Computed values

[r2SCAN+D4] ScSbS3 in P21/m: phononic thermal conductivity κ_ph parallel to the crystallographic a axis at room temperature from the BTE at the r2SCAN level = 5.66 W/m-K, phonon thermal conductivity along b at room temperature from r²SCAN Boltzmann transport calculations = 8.72 W/m-K, κ_L along c at room temperature (r2SCAN-BTE) = 1.19 W/m-K, four-phonon scattering rate of heat-carrying phonons normalized to their total rate at room temperature (Boltzmann equation, r2SCAN functional) = 4.1 %, mean free path above which phonons carry half of the heat at room temperature (Boltzmann transport, r²SCAN) = 64.5 nm, mean κ_lat at room temperature with no phonon–isotope scattering (r2SCAN phonon BTE) = 5.21 W/m-K
[r2SCAN+rVV10] delta-K3AlF6: density ρ = 2.81 g/cm3, E_hull (compound itself excluded from the hull) = 21 meV atom⁻¹, energy of cohesion = 4.63 eV/atom
[HSE06+D3] tellurite (TeO2): maximum phonon frequency ω_max at Γ (HSE06, no NAC) = 789 cm⁻¹, dS/dΩ of the strongest Raman line with ω > 50 cm⁻¹ (HSE06) = 785.9 10⁻⁹ per cm and steradian, fraction of the total integrated Raman intensity in the strongest peak (HSE06) = 24 %, HSE06 differential Raman cross section per unit volume summed over all non-LO lines above 50 cm⁻¹ = 3238.7 10⁻⁹ per cm and steradian, wavenumber of the most intense Raman band calculated with HSE06 = 684 cm⁻¹; vs lab value: TeO2 (P43212): highest zone-centre phonon = 786 cm⁻¹ (single crystal, 85 K, Raman scattering)
[r2SCAN with independent particles and HSE06's gap, at long wavelengths] thortveitite (Sc2Si2O7) in C2/m, gap: HSE06, wavelength: 589, thickness: 500: static refractive index in the independent-particle approximation = 1.76, independent-particle birefringence Δn in the long-wavelength limit = 0.058; vs lab value: refractive index = 1.756 (thortveitite, single crystal, at 589 nm, least principal value)